Crystal & Space group & System & experimental value & Functional & Calculated smallest direct gap [eV] \\
\hline
SiSn & R-3m & - & - & PBE & 0.479 \\
AlGa$_3$P$_4$ & P$\bar{4}$3m, #215 & ε$_{biax}$ = +1.2% in the (001) plane & - & HSE06@PBE & 2.139 \\
AlNbO$_4$ & P2$_1$/c, #14 & under an applied pressure of 3 GPa & - & HSE06@PBE & 4.260 \\
MgZnO$_2$ & P4/mmm, #123 & ε$_{biax}$ = +1% in the (001) plane & MgZnO2 (alloy, P63mc): band gap 4.5 eV (film) & WC & 2.694 \\